Computed values

HfTi2VO8 (Pm), uniaxially strained by +1.6% along [100] by HSEsol → calculated band gap 2.72 eV
tantalum(V) oxide (Pmm2), (100) biaxial strain, ε = +3% by TPSS → calculated smallest direct gap 2.516 eV [expt.: unstrained Ta2O5 (Amm2): band gap 4.0 eV (powder, diffuse reflectance)]
Hf11VO24 (Pmm2) by r2SCAN → magnetic moment 0.03 μB/atom
BaLaAl8 (Cmmm) by r2SCAN → calculated band gap 0.00 eV